In the lab, unstrained YC2 (I4/mmm) shows a volume of 13.95 Å³/atom (diffraction). HSE gives tetragonal YC2 (space group I4/mmm) (+1% uniaxial strain along [110]) a volume of 13.9 Å³ per atom.

Experiment gives SrB2S4 (R-3) a volume of 21.93 Å³/atom (diffraction). PBEsol+D3 predicts that SrB2S4 (space group Cccm) has a volume of 18.4 Å³ per atom.